* monoclinic ordered Cd0.5Hg0.25Zn0.25S [Pm], +3% isotropic strain within the (001) plane: r2SCAN meta-GGA calculated electronic band gap 1.00 eV
* rhombohedral KYIn2I6 [R3]: HSE06 hybrid DFT calculated smallest direct gap 3.401 eV, directional harmonic mean hole mass ⟨1/mh*⟩⁻¹ 0.956 m_0
* trigonal Al4B2As5Sb [P3m1]: r2SCAN meta-GGA GH 45.59 GPa, Hill Young's modulus EH 114.8 GPa, C11 134.8 GPa, C12 48.09 GPa, C13 40.20 GPa, C33 192.1 GPa
* monoclinic LaRuMnSi2 [C2]: r2SCAN meta-GGA density of states within about 0.4 eV of the Fermi energy 0.568 states/eV per atom, degree of spin polarisation around EF -13.00 %, highest spin magnetic moment among all atomic sites 3.507 μ_B, relative energy E_rel (reference: I-4m2 ordering) 34.30 meV per atom
* monoclinic RhSb2 [P2_1/c], uniaxial strain ε = +2.4% along [100]: DFT (PBEsol) cell volume per atom 21.9 Å^3/atom [measured: unstrained RhSb2 (P21/c): volume = 21.58 Å³/atom (diffraction)]
* C16H4F6P2Se2 [P-1], at 3 GPa: optB88-vdW me* 3.54 m_0
* cubic UGe3 [Pm-3m]: HISS density of states within about 0.2 eV of the Fermi energy 0.614 states/eV per atom, ⟨vF⟩ 4.963 10⁵ m/s
* Sr2PbO4 [I4/mmm]: HSE06 hybrid DFT cell volume per atom 16.1 Å^3/atom [measured: Sr2PbO4 (Pbam): volume = 15.47 Å³/atom (diffraction)]
* trigonal SnZnSSe [P3m1], under biaxial strain of +3% in the (0001) plane, other dimensions fixed: rev-vdW-DF2 me* 0.13 m_0
* tetragonal NbWGe [P4/nmm]: DFT (PBEsol) cell volume per atom 16.2 Å^3/atom
* rhombohedral RhPdO2 [R-3m], uniaxial strain ε = -2.4% along [0001]: MACE-MPA-0 (machine-learned potential) energy difference ΔE with respect to the unstrained lattice 5.236 meV per atom, tension-positive uniaxial stress -5.579 GPa
* rhombohedral In2Ga4AlP7 [R3m]: DFT (PBEsol) enthalpy of formation -0.34 eV atom⁻¹
* trigonal CoIr [P3m1]: HSE06 hybrid DFT density of states within about 0.2 eV of the Fermi energy 0.342 states/eV per atom, degree of spin polarisation around EF 22.19 %, highest spin magnetic moment among all atomic sites 2.193 μ_B
* rhombohedral CoFe [R-3m]: optB86b-vdW+SOC density of states within about 0.2 eV of the Fermi energy 1.362 states/eV per atom, highest spin magnetic moment among all atomic sites 2.289 μ_B, largest orbital moment magnitude on any atom 0.080 μ_B [measured: CoFe (Pm-3m): ordered moment = 2.9 μB (for Fe, ordered alloy, neutron diffraction and magnetometer)]
* hexagonal SrMgGa4 [P-6m2]: PET-OMat-S (machine-learned potential) cell volume per atom 21.8 Å^3/atom
* CsRbPtCl4Br2 [I-4m2]: PET-OMat-S (machine-learned potential) bulk modulus B0 8 GPa